When YS (Fm-3m) is measured, a = 5.466 Å (NaCl type). Within SCAN, rock-salt YS is found to have an a-axis length of 5.524 Å. When BeCl2 (Ibam) is measured, a = 5.285, b = 9.807, c = 5.227 Å (diffraction, on the paper's own axes). alpha-BeCl2 (space group Ibam) was studied in BEEF-vdW, where its a-axis length equals 5.467 Å, its lattice parameter b equals 10.208 Å and its unit-cell edge length c equals 5.275 Å.